Simulation summary

We ran EAM (force field) on Fe$_{2}$Co$_{3}$Au$_{3}$ in P-4m2 and found that its Voigt–Reuss–Hill shear modulus is 44.78 GPa, its isotropic Young's modulus in the Voigt–Reuss–Hill (VRH) scheme is 123.1 GPa, its c$_{11}$ is 193.1 GPa, its c$_{12}$ is 151.2 GPa, its c$_{13}$ is 147.7 GPa and its c$_{33}$ is 199.0 GPa.
We ran DFT (PBE) on Cr2HfZrN4 in Cmmm (-1.5% biaxial strain in the (001) plane) and found that its a is 6.174 Å, its lattice constant b is 8.644 Å, its c lattice constant is 3.157 Å, its ρ is 8.470 g/cm3, its average nearest-neighbor distance is 2.158 Å and its min. Zr–1NN distance is 2.175 Å.
When Co2ZnC in Fm-3m is calculated with MACE-MPA-0 (machine-learned potential), the lowest zone-center optical phonon frequency (negative if imaginary) is -386.3 1/cm.
We ran MACE-MPA-0 (machine-learned potential) on Ta2AsP in Imm2 (+4.5% uniaxial strain along [010], other dimensions held) and found that its lowest zone-center optical phonon frequency (negative if imaginary) is 94.49 1/cm.
When a sheet of MoS2 (+1.6% uniaxial strain in its plane, at right angles to a shortest lattice vector) is calculated with SevenNet-l3i5 (machine-learned potential), the lowest zone-center optical phonon frequency (negative if imaginary) is 244.1 1/cm.
Measurements on WS2 (P63/mmc) find a highest zone-centre phonon of 438 cm⁻¹ (at 300 K, by infrared reflectance, on a pressed pellet). When tungsten(IV) sulfide in P6$_{3}$/mmc is calculated with DFT-LDA (remark: without LO-TO splitting), the top zone-centre optical mode is 444 1/cm.
We ran PET-OMAD-S (machine-learned potential) on Au$_{2}$In$_{3}$Bi in R3m and found that its formation energy from the elements is -0.17 eV per atom.
When MgLaYO$_{4}$ in I4mm (at 2 GPa) is calculated with MS2, the CBM effective mass is 0.53 m₀.
We ran DFT (PBE) on copper(I) gallium oxide in Cmc2$_{1}$ (-0.75% biaxial strain in the (001) plane) and found that its electronic DOS in a window of about ±0.2 eV centered on the Fermi energy is 0.383 states/eV per atom.
When Pb$_{2}$SnTiO$_{6}$ in Fm-3m (-2.25% biaxial strain in the (001) plane) is calculated with r2SCAN+SOC, the volume per atom is 12.5 Å3/atom.
We ran PET-MAD-S 1.6 (machine-learned potential) on Ir3Ge7 in Im-3m (-1% uniaxial strain along [001]) and found that its volume per atom is 16.5 Å3/atom.
When FeGe$_{2}$V$_{2}$O$_{8}$ in P2$_{1}$/c is calculated with r2SCAN meta-GGA, the max. atomic spin moment m$_{s}$ is 3.690 μB.
When PbTiSe$_{3}$ in R3m (on the lattice of PbTiS3) is calculated with DFT-LDA, the calculated band gap E$_{g}$ is 0.00 eV.
We ran DFT (PBE) on In$_{2}$GaAlP$_{4}$ in Cm and found that its volume per atom is 23.5 Å3/atom.
When Co$_{4}$MgGe in P-6m2 is calculated with DFT (PBE), the a is 4.145 Å, the c lattice constant is 4.926 Å, the ρ is 7.537 g/cm3 and the average nearest-neighbor distance is 2.412 Å.
When Li$_{2}$Mn$_{3}$NbO$_{8}$ in C2/m is calculated with PET-OMat-S (machine-learned potential) (remark: without LO-TO splitting), the top zone-centre optical mode is 692 1/cm.
When W$_{3}$MoB$_{8}$ in P3m1 (-0.8% uniaxial strain along [0001]) is calculated with MACE-MPA-0 (machine-learned potential), the volume per atom is 9.3 Å3/atom.
When a sheet of NbW3S8 (+1.2% uniaxial strain along a shortest lattice vector) is calculated with GFN1-xTB (tight binding), the calculated band gap E$_{g}$ is 0.00 eV.
When KLaHfZrO6 in I-4 is calculated with DFT (PBE), the hole eff. mass (directional harmonic avg.) is 1.342 m₀.
When Na$_{2}$Zn$_{2}$CSe in P4mm (+2.4% uniaxial strain along [001], other dimensions held) is calculated with vdW-DF-cx, the hole eff. mass (directional harmonic avg.) is 0.783 m₀.
When PtCu2 in P-3m1 is calculated with DFT (PBE), the electronic DOS in a window of about ±0.2 eV centered on the Fermi energy is 0.357 states/eV per atom and the ⟨v$_{F}$⟩ is 8.172 10⁵ m/s.
We ran DFT (PBEsol) on CoNi$_{2}$Cu$_{3}$Sn$_{2}$ in Pm (-1.5% uniaxial strain along [100]) and found that its calculated band gap E$_{g}$ is 0.00 eV.
We ran PET-OMat-S (machine-learned potential) on Ni$_{3}$RhAl$_{4}$ in Im-3m and found that its volume per atom is 12.5 Å3/atom.
When CdHgBr4 in P-4m2 is calculated with PET-MAD-S 1.6+D3(BJ) (machine-learned potential) (remark: without LO-TO splitting), the top zone-centre optical mode is 191 1/cm.
When GaAl$_{4}$As$_{5}$ in R3m is calculated with TPSS (remark: doubtful: it includes the strain energy of another functional's geometry), the formation energy from the elements is -0.46 eV per atom.
We ran DFT-LDA on CoAl$_{3}$ in P4/mmm (+0.8% biaxial strain in the (001) plane) and found that its lowest zone-center optical phonon frequency (negative if imaginary) is 96.12 1/cm.
We ran MACE-MPA-0 (machine-learned potential) on Sc$_{3}$AlN$_{4}$ in C2/m (remark: without LO-TO splitting) and found that its top zone-centre optical mode is 642 1/cm.
We ran DFT (PBE) on PdZrP$_{2}$ in P4/nmm (remark: without LO-TO splitting) and found that its top zone-centre optical mode is 327 1/cm.
We ran DFT (PBE) on K$_{4}$ZnBiAs in R3m (remark: without LO-TO splitting) and found that its top zone-centre optical mode is 286 1/cm.
When GaAl$_{5}$N$_{3}$P$_{3}$ in Cm is calculated with DFT (PBEsol), the min. P–1NN distance is 2.235 Å and the distance from phosphorus to the furthest atom in its first coordination sphere is 2.445 Å.
We ran PET-OMat-S (machine-learned potential) on perovskite rubidium trifluoromanganate and found that its volume per atom is 16.0 Å3/atom.
When CoNiSi in F-43m (on the lattice of PtNiSi) is calculated with DFT-LDA, the electronic DOS in a window of about ±0.2 eV centered on the Fermi energy is 1.737 states/eV per atom, the ⟨v$_{F}$⟩ is 1.820 10⁵ m/s, the near-E$_{F}$ spin polarization is -64.27 % and the max. atomic spin moment m$_{s}$ is 1.157 μB.